Simulation summary

Compound & Space group & Case & Theory & Remark & Result & experimental value \\
\hline
cubic Y2CuGa & Fm-3m & - & OFR2 & - & average volume per atom 21 Å3/atom & - \\
monoclinic Sr2Au4ZnAgAl4 & C2/m & - & LDA & doubtful: it includes the strain energy of another functional's geometry & mixing energy relative to SrAu2AgAl2 and SrAu2ZnAl2 in the P-3m1 structure -4.480 meV atom⁻¹ & - \\
orthorhombic Pb2CdS3 & Immm & +4.5% biaxial strain in the (001) plane, other dimensions held & r2SCAN & - & lowest ω_opt(Γ) (< 0 if imaginary) -92.67 cm-1; average ε_∞ 10.96; long-wavelength index of refraction (isotropic average) 3.311 & - \\
cubic Sr2ScAlO6 & Fm-3m & - & r2SCAN & - & D(E) averaged from about 0.2 eV below to about 0.2 eV above E_F 0.763 states/eV per atom & - \\
L21 MnPd2In & - & +1.5% biaxial strain in the (001) plane, other dimensions held & r2SCAN+SOC & - & magnetic moment per atom 1.1 Bohr magnetons per atom & - \\
orthorhombic Si2CSn & Fmm2 & +3% biaxial strain in the (010) plane & r2SCAN & - & longest Sn bond length in the first coordination shell 2.281 Å; lattice strain Δd/d_0 of the (010) planes -1.607 % & - \\
cubic Ag3SbO4 & P-43n & - & HSE12 & doubtful & calculated band gap 1.2 eV & - \\
MnCo3B2 & Fmm2 & - & r2SCAN+rVV10 & - & D(E) averaged from about 0.4 eV below to about 0.4 eV above E_F 0.554 states/eV per atom; spin polarisation near the Fermi level -19.74 %; largest local spin magnetic moment μ_spin 2.892 μ_B & - \\
rhombohedral LiRuBi2O6 & R3 & - & SevenNet-l3i5 (machine-learned potential) & not the ground state & Hill shear modulus 30.40 GPa; Hill Young's modulus E_H 75.61 GPa; stiffness matrix element C11 122.1 GPa; stiffness matrix element C12 58.74 GPa; stiffness matrix element C13 15.46 GPa; stiffness matrix element C33 62.47 GPa & - \\
hexagonal Sc3GaC & P6_3/mmc & - & r2SCAN & - & D(E) averaged from about 0.2 eV below to about 0.2 eV above E_F 0.236 states/eV per atom & - \\
trigonal ZrSi5C4Ge2 & P3m1 & - & MS1 & - & D(E) averaged from about 0.4 eV below to about 0.4 eV above E_F 0.226 states/eV per atom & - \\
orthorhombic Hf2PtSi2 & Immm & - & SevenNet-0 (machine-learned potential) & without LO-TO splitting & highest Γ-point phonon frequency 441 cm-1 & - \\
rhombohedral ordered Cd0.8Mg0.2S0.6Te0.4 & R3m & - & LDA & - & calculated band gap 0.0 eV & - \\
cubic TiIrBi & F-43m & at 2 GPa & HISS & - & average volume per atom 20 Å3/atom & - \\
tetragonal Cu2GaBSe4 & I-4 & - & LDA & - & v_L (polycrystal) 5.002 km/s; v_t (polycrystal) 2.652 km/s; elastic-constant Debye temperature T_D 333.8 K & - \\
Mg2Sc2Cu4B & I4/mmm & - & LDA & doubtful: it includes the strain energy of another functional's geometry & ΔE_f 0.0 eV/atom & - \\
orthorhombic NbPt2 & Cmcm & - & r2SCAN & - & mass density 16.51 g/cc; mean distance to the closest neighbouring atom 2.726 Å; a 8.428 Å; b-axis length 4.823 Å; lattice parameter c 4.781 Å; average Nb-site bond length (10 nearest neighbors) 2.785 Å & - \\
tetragonal KBSiS4 & I-4 & - & PBEsol & - & Hill shear modulus 10.55 GPa; Hill Young's modulus E_H 29.23 GPa; stiffness matrix element C11 81.55 GPa; stiffness matrix element C12 29.39 GPa; stiffness matrix element C13 29.84 GPa & - \\
tetragonal ordered Zn0.25Cd0.5Hg0.25S & P-42m & - & Stillinger-Weber (force field) & - & v_t (polycrystal) 2.458 km/s; elastic-constant Debye temperature T_D 284.4 K & - \\
cotunnite-type BaF2 & - & - & r2SCAN & without LO-TO splitting & highest Γ-point phonon frequency 339 cm-1 & BaF2 (fluorite, Fm-3m): highest zone-centre phonon 240.9 cm⁻¹ (single crystal, 300 K, Raman spectroscopy) \\
tetragonal SrAl2 & I4_1/amd & on the lattice of SrZn2 & r2SCAN & - & (ρλ)_c 17.83 10⁻¹⁶ Ω m² & - \\
delafossite AgInO2 & - & +1.2% uniaxial strain along [1-100] & HSEsol & - & lowest ω_opt(Γ) (< 0 if imaginary) 84.64 cm-1 & - \\
CdHg2Se2Te & Imm2 & - & PET-OMat-S (machine-learned potential) & without LO-TO splitting & highest Γ-point phonon frequency 164 cm-1 & - \\
hexagonal FeGe & P6/mmm & - & HSE06 & without LO-TO splitting & highest Γ-point phonon frequency 305 cm-1 & FeGe (cubic B20, P213): highest zone-centre phonon 290 cm⁻¹ (single crystal, far-infrared reflectivity) \\
cubic Co3PdMn4 & Im-3m & - & PET-OMat-S (machine-learned potential) & - & Hill shear modulus 77.18 GPa; Hill Young's modulus E_H 205.2 GPa; stiffness matrix element C11 262.7 GPa; stiffness matrix element C12 168.6 GPa; stiffness matrix element C44 107.5 GPa; Voigt-Reuss-Hill Poisson ratio ν_VRH 0.329 & - \\
orthorhombic TaNbCN & Pmn2_1 & - & optB88-vdW & - & D(E) averaged from about 0.2 eV below to about 0.2 eV above E_F 0.366 states/eV per atom & - \\
A15 Ta3Sn & - & -2.4% biaxial strain in the (001) plane & optB88-vdW & - & D(E) averaged from about 0.2 eV below to about 0.2 eV above E_F 1.102 states/eV per atom; strain energy per atom 21.06 meV atom⁻¹; direction-averaged in-plane stress σ_ip (positive for tension) -8.459 GPa & - \\
Heusler ScCu2In & - & -1% biaxial strain in the (001) plane & MS-PBEl & - & D(E) averaged from about 0.2 eV below to about 0.2 eV above E_F 0.355 states/eV per atom; avg. Fermi velocity v_F 6.244 10⁵ m/s; strain energy per atom 2.082 meV atom⁻¹; direction-averaged in-plane stress σ_ip (positive for tension) -1.379 GPa & - \\
tetragonal BeScAlSe4 & I-4 & - & BEEF-vdW & - & calculated band gap 2.0 eV & - \\
inverse spinel Cd2SnO4 & Imma & - & r2SCAN & - & lowest ω_opt(Γ) (< 0 if imaginary) 61.04 cm-1; average lattice thermal conductivity at 300 K 9.092 W m-1 K-1; average lattice thermal conductivity of the isotopically pure crystal at 300 K 9.238 W m-1 K-1 & - \\
tetragonal SrNiC & P4_2/mmc & - & r2SCAN & - & D(E) averaged from about 0.4 eV below to about 0.4 eV above E_F 0.432 states/eV per atom; largest normal-mode wavenumber at the simulation cell's Brillouin-zone center 755.4 cm-1 & - \\
WRu3Al2 & P4/mmm & - & r2SCAN & - & average volume per atom 14 Å3/atom & - \\